At the DFT (PBEsol) level, zinc-blende GaN (F-43m) shows a highest zone-centre vibration of the computed cell of 668.2 cm⁻¹.

At the DFT (PBEsol) level, SrPbSn2O6 (Imm2) shows a volume of 13 Å³ per atom.

At the DFT (PBEsol) level, LaPtPdAu (Pmmm) shows a formation energy of -0.7 eV per atom.

At the DFT (PBEsol) level, Sr3Al2As4 (C2/c) shows a highest zone-centre vibration of the computed cell of 343.8 cm⁻¹.

At the DFT (PBEsol) level, Au4 Bi3 Ca4 Sb1 (P4̄3m) shows a density of states within about 0.4 eV of the Fermi level of 0.132 states/eV per atom, a shear modulus (Hill average) of 28.89 GPa, a Young's modulus (Hill average) of 74.84 GPa, a highest zone-centre vibration of the computed cell of 194.2 cm⁻¹, an energy of mixing from AuCaBi and AuCaSb in the F-43m structure of 1.912 meV/atom and a Poisson's ratio (Hill average) of 0.295.

At the r²SCAN+SOC level, alpha-tantalum hemicarbide shows a volume of 14 Å³ per atom. Experimentally, it has a volume of 13.77 Å³/atom (293 K, diffraction).

According to vdW-DF2, AsGaO2S (P4mm) has an electron effective mass of 0.23 electron masses.

According to PET-OMAD-S (machine-learned potential), Al2 In3 N1 Sb4 (R3m) has a volume of 28 Å³ per atom.

At the SCAN level, Ba6 Bi3 Br2 I1 (C2/m) shows a calculated smallest direct gap of 1.155 eV.

According to DFT (r2SCAN), KIBr2 (R-3m) (remark: doubtful: two programs disagree under PBEsol) has a lattice constant c of 12.99 Å.

According to r²SCAN+D4, SrZn2GaSi (I4mm) (+2.4% uniaxial strain along [100], other dimensions held) has a calculated band gap of 0.0 eV.

According to DFT (PBEsol), FeP4 (C2221) has a calculated band gap of 0.8 eV. When FeP4 (monoclinic, P21/c) is measured, the band gap is 0.32 eV (300 K, thermal gap, twice the resistivity activation energy, resistivity vs temperature).

At the HSE12s level, MgBeZnTe3 (P3m1) shows a calculated smallest direct gap of 2.895 eV and a hole mass (harmonic mean over directions) of 0.316 m_e.

According to DFT (r2SCAN), beta-magnesium silicide (+2% biaxial strain parallel to (111), zero out-of-plane strain) has a calculated band gap of 0.4 eV. When unstrained Mg2Si (Fm-3m) is measured, the band gap is 0.8 eV (approximate value).

At the DFT (r2SCAN) level, Cd2 Se3 Sn2 Te1 (Pm) shows a density of states within about 0.2 eV of the Fermi level of 0.088 states/eV per atom.

At the hybrid DFT (HSE06) level, Nb1 P2 Sb2 Ti3 (P3m1) (+1.5% axial strain in the [0001] direction) shows a volume of 18 Å³ per atom.

According to Stillinger-Weber (force field), Cd3Hg2Se5 (I-4m2) has a lowest optical phonon at the zone centre (negative if imaginary) of 43.77 cm⁻¹.

According to r²SCAN+SOC, Hg1 Na2 S3 Sn1 Te1 (Cm) has a calculated smallest direct gap of 1.126 eV.

According to r²SCAN+D3(BJ)-ATM, Al1 Ga1 O12 W2 Y2 (P3̄) (remark: doubtful: it includes the strain energy of another functional's geometry) has a formation energy of -2.8 eV per atom.

At the DFT (r2SCAN) level, Al1 Co1 Ir1 Zr1 (F4̄3m) ((001) in-plane biaxial strain of +1.2%) shows a density of states within about 0.2 eV of the Fermi level of 0.266 states/eV per atom, a mean Fermi velocity of 4.793 10⁵ m/s, a spin polarisation near the Fermi level of 99.80 %, a largest spin moment on one atom of 1.336 μB, an energy relative to the unstrained cell of 3.724 meV/atom and a mean in-plane stress, positive in tension of 3.187 GPa.

At the TASK level, Br4 Cl2 In1 Rb1 Sn1 (C2) shows a calculated smallest direct gap of 3.407 eV.

According to PBEsol+DMFT, Sr2CuZnO4 (P4/mmm) (on the lattice of Ba2CuZnO4) has a largest lasting moment of a d shell in the paramagnet of 0.774 μB and a largest instantaneous moment of a d shell of 0.912 μB.

According to r²SCAN+D3(BJ), fluorine (Fmmm) (P = 2 GPa) has a density of 2.553 g/cm³. Experimentally, F2 (solid) at ambient pressure has a density of 1.9 g/cm³.

At the DFT (LDA) level, C1 Sc2 Ti1 Zn1 (P4/mmm) (remark: doubtful: it includes the strain energy of another functional's geometry) shows a formation energy of -0.4 eV per atom.